Computed values

| formula | space group | theory | result | expt. |
|---|---|---|---|---|
| chalcostibite copper antimony disulfide | Pnma, #62 | DFT-PBEsol | ion-clamped dielectric constant 15.5 | - |
| Tl4PbTe3 | I4/mcm, #140 | DFT-PBE | atomic volume 34 A^3/atom | volume = 31.96 Å³/atom (diffraction) |
| LiClO4 (lithium perchlorate) | Pnma, #62 | DFT-HSE06 | formation energy per atom -0.6 eV atom⁻¹ | formation enthalpy = -368.6 kJ/mol |
| Cu4O3 | I4_1/amd, #141 | DFT-r2SCAN | energy required to separate the solid into free neutral atoms 4.08 eV atom⁻¹ | - |
| Fe4O5 | Cmcm, #63 | DFT-r2SCAN | spin magnetic moment of Fe 3.68 μB; spin magnetic moment of O 0.20 μB | - |
| Rb2In2(Te4O10)(TeO3)2 | P-1 | DFT-HSE06 | computed bandgap energy 4.4 eV | - |
| Nb2CAs MAX phase | P63/mmc | B3LYP | T_Debye 559 K | Debye temperature = 520 K (211 MAX phase, calorimetric) |
| rock-salt lead selenide | Fm-3m, #225 | HSE06, corrected for spin-orbit coupling | formation energy per atom -0.5 eV atom⁻¹ | formation enthalpy = -99.6 kJ/mol |
| PbCl2-type thorium disulfide | - | vdW-DF-cx | atomic volume 22 A^3/atom | volume = 22.29 Å³/atom (diffraction) |
| D022 TaPd3 | I4/mmm, #139 | RPBE | formation energy per atom -0.5 eV atom⁻¹ | formation enthalpy = -144.4 kJ/mol (direct synthesis calorimetry at 1473 K) |
| CdMoTeO6 | P-421m | r²SCAN0 | computed smallest valence-to-conduction band separation at the same k-point 5.59 eV | band gap = 3.59 eV (tetragonal) |
| orthorhombic copper cadmium germanium sulfide | - | revPBE | lattice parameter a 7.841 Å; b lattice parameter 6.681 Å; c-axis lattice parameter 6.404 Å | a = 7.705 Å (powder X-ray diffraction, on the paper's own axes) |
| Ca3Cr2Si3O12 garnet | - | DFT-PBE | lattice parameter a 12.112 Å | a = 11.999 Å (garnet, 299 K, X-ray diffraction) |
| KCl (potassium chloride) | - | r²SCANh | computed bandgap energy 6.5 eV | band gap = 8.4 eV (rocksalt) |
| USi2 (uranium disilicide) | I4_1/amd, #141 | revPBE | lattice parameter a 3.929 Å; c-axis lattice parameter 14.265 Å | a = 3.98 Å (X-ray diffraction) |
| LiF (lithium fluoride) | - | DFT-r2SCAN | zone-centre transverse optical phonon frequency 319 1/cm | zone-centre TO phonon = 308 cm⁻¹ (table mostly at 300 K) |